Simulation summary

| Crystal | Symmetry | System | Theory | Result | experiment |
|---|---|---|---|---|---|
| In6Ba8O17 | C2/m, monoclinic | - | G0W0 with spin-orbit coupling | computed VBM–CBM gap 2.1 eV | - |
| In2Ca2O5 | Pnma, orthorhombic | (001) facet | r2SCAN | E_ads(CO) on a metal or metalloid ion -0.36 eV | - |
| Ti3Sc2Si4 | Pnma, orthorhombic | - | r2SCAN | shear modulus of elasticity 85 GPa; elastic modulus (E) 208 GPa | - |
| 4H-SnS2 | P63mc, hexagonal | Rh substitutional on Sn | the study of a defect in HSE06 (with r2SCAN+rVV10's lattice and size correction) | donor ionisation energy EC − ED calculated with HSE06 1.41 eV; HSE06 defect acceptor level above the VBM 0.81 eV; ionisation energy of the defect's deepest level with respect to the nearer band edge (HSE06) 0.81 eV | - |
| trirutile VTa2O6 | - | - | r2SCAN | V/N 12 A^3/atom | volume 11.05 Å³/atom (diffraction) |
| Zn3MgSe4 | P-43m, cubic | Bi substitutional on Se | the study of a defect (r2SCAN, against HSE06's band edges) | E_form (mid-gap Fermi level, growth conditions favoring the defect) 1.74 eV | - |
| V2Ba3S8 | R-3m, rhombohedral | - | HSE06 | computed VBM–CBM gap 2.1 eV | - |
| GeSi2O6 | C2/c, monoclinic | - | DD-RSH-CAM with spin-orbit coupling | computed VBM–CBM gap 9.8 eV | - |
| Ta6S | P-1, triclinic | H interstitial defect | r2SCAN | binding energy of a single interstitial H atom 0.36 eV; relaxation volume of one H interstitial 1.6 Å^3; total magnetic moment of the cell with one extra H atom relative to the pristine cell 0.00 μ_B | - |
| Sc2O3 | R-3 | - | r2SCAN | density ρ 3.84 g/cc; formation energy with respect to competing phases 29 meV per atom; cohesive energy of the solid 7.14 eV/atom | Sc2O3 (Ia-3): cohesive energy 7.07 eV per atom (heats of formation); Sc2O3 (body-centred cubic, Ia-3): density 3.864 g/cm³ |
| Ti3Hf2N4 | P-3m1, trigonal | Se interstitial defect | r2SCAN | binding energy of a single interstitial Se atom -1.29 eV; relaxation volume of one Se interstitial 19.8 Å^3; total magnetic moment of the cell with one extra Se atom relative to the pristine cell 0.00 μ_B | - |
| CuMg2GaS4 | Pmn21 | - | derived from HSE06, and from the study of doping limits (r2SCAN+rVV10, against HSE06's band edges) | energy span from the hole-doping limit to the electron-doping limit 1.40 eV | - |